Computed values

Calculations on ZnV2O6 [C2] (-0.75% biaxial strain in the (100) plane) with PBEsol yield a static dielectric constant of 12.9. In the lab, unstrained ZnV2O6 (C2/m) shows a static permittivity of 14.6 (polycrystal, microwave dielectric measurement).
Calculations on MgAu2SnSe3Te [Cm] with sX-LDA yield a computed band gap of 0.23 eV.
Calculations on HfZrTiS6 (hafnium zirconium titanium sulfide) [P3m1] with r²SCAN+D3(BJ) yield a computed smallest direct gap of 0.676 eV.
Calculations on CsInS2 (cesium indium sulfide) [R-3m] with PBEsol on HSE06 bands + spin-orbit coupling yield an electron mobility at 300 K (mean over directions) of 159.8 cm²/(V s), an electron mobility at 300 K (in the basal plane) of 172.4 cm²/(V s) and an electron mobility at 300 K (along c) of 134.4 cm²/(V s).